Crystal, Space group, Case, Theory, Remark, Result, experiment
Sc4SSe3Te2, R3m, -, rev-vdW-DF2, -, me* 0.64 m0, -
Mn₂FeGa₃, "P4/mmm, no. 123", -, PBEsol, -, theoretical VBM–CBM gap 0.00 eV, -
CsCl-type strontium monotelluride, "Pm3̄m, no. 221", under an applied pressure of 3 GPa, TPSS, -, strong-absorption onset (α = 10 μm⁻¹) 1.780 eV; 589 nm reflectivity 29.50 %; refractive index at 589 nm 3.218; imaginary part of the refractive index at 589 nm 0.683; refractive index at 193 nm 1.782; imaginary part of the refractive index at 193 nm 2.247, SrTe (Fm-3m) at ambient pressure: refractive index = 2.408 (at 589 nm)
CoNi3Ge2, P4mm, -, r2SCAN, -, density of electronic states g(E) within roughly 0.2 eV on either side of the Fermi level 0.626 states/eV per atom, -
manganese monoselenide (MnSe), "P3̄m1, no. 164", (0001) plane strained biaxially by -1%, r2SCAN+rVV10, -, volume per atom 24.1 Å³ per atom, unstrained MnSe (P63mc): volume = 24.70 Å³/atom (diffraction)
TiAlTa₂O₈, "I4̄, no. 82", -, PBEsol, -, volume per atom 9.9 Å³ per atom, -
LaVMnP₂, "I4̄m2, no. 119", -, HSE06, doubtful: it includes the strain energy of another functional's geometry, formation energy per atom -1.05 eV/atom, -
Zn₃STe₂, "P3m1, no. 156", -, PBEsol, -, volume per atom 25.0 Å³ per atom, -
Nb2Re2S7Te, Pm, +1.5% uniaxial strain along [010], HSE06+D3, -, theoretical VBM–CBM gap 0.96 eV, -
Fe₂Co₂Pd₅Au₃, "Cm, no. 8", -, EAM (force field), -, "Voigt–Reuss–Hill shear modulus 52.03 GPa; E_VRH 142.7 GPa; νH 0.371; aggregate compressional wave velocity VP 4.391 km/s; speed of sound (shear waves, polycrystal) 1.988 km/s; Debye characteristic temperature from elastic data 275.5 K", -
Ba₂SrIrSe₆, "Fm3̄m, no. 225", -, r2SCAN, -, volume per atom 30.0 Å³ per atom, -
elemental tin (Sn), "Pm3̄m, no. 221", -, GFN1-xTB (tight binding), -, volume per atom 24.4 Å³ per atom, "Sn (I41/amd): volume = 27.06 Å³/atom (298 K, diffraction)"
Hf₂VPt, "P4/mmm, no. 123", -, PBEsol, -, formation energy per atom -0.51 eV/atom, -
Sr2MgH6, P-3m1, +1% uniaxial strain along [11-20], HSE06+BSE, -, refractive index at 589 nm including excitonic effects 2.358, -
TiMoSe₂Te₂, "P3m1, no. 156", (0001) plane strained biaxially by +1.6%, rev-vdW-DF2, "doubtful: the average over energy may be far from the value at the Fermi level itself, and can even change the other way", density of electronic states g(E) within roughly 0.2 eV on either side of the Fermi level 0.346 states/eV per atom, -
Ge₆SSeTe₄, "Cm, no. 8", -, MACE-MPA-0 (machine-learned potential), -, volume per atom 32.5 Å³ per atom, -
Cd₆TeS₅, "P31m, no. 157", -, Stillinger-Weber (force field), without LO-TO splitting, highest phonon wavenumber at q = 0 (without LO–TO splitting) 376 1/cm, -
C₁₃H₁₀N₄S₅, "C2, no. 5", -, HLE16, -, directionally averaged hole effective mass (harmonic mean) 1.577 m0, -
TaPd, "P4/nmm, no. 129", -, HISS, -, compression modulus 233 GPa, -
L12 Ni₃Sn, "Pm3̄m, no. 221", +2.4% [001] uniaxial strain, LAK, -, mean magnitude of the group velocity on the Fermi surface 1.542 10⁵ m/s, -
NaZnP, "P6̄m2, no. 187", -, r2SCAN0+SOC, -, volume per atom 20.7 Å³ per atom, -
copper indium ditelluride (CuInTe₂), "I4̄2d, no. 122", (001) plane strained biaxially by +1%, r2SCAN, -, E_strain 1.037 meV atom⁻¹; ⟨σ∥⟩ (tension positive) 0.584 GPa, -
Sc₂FeAg, "P4/mmm, no. 123", -, SevenNet-0 (machine-learned potential), -, Voigt–Reuss–Hill shear modulus 11.09 GPa; E_VRH 31.54 GPa; c11 128.3 GPa; c12 51.64 GPa; c13 47.48 GPa; c33 80.23 GPa, -
K2TeBr4I2, C2/m, -1% biaxial strain in the (010) plane, HSE06, -, theoretical VBM–CBM gap 2.52 eV, -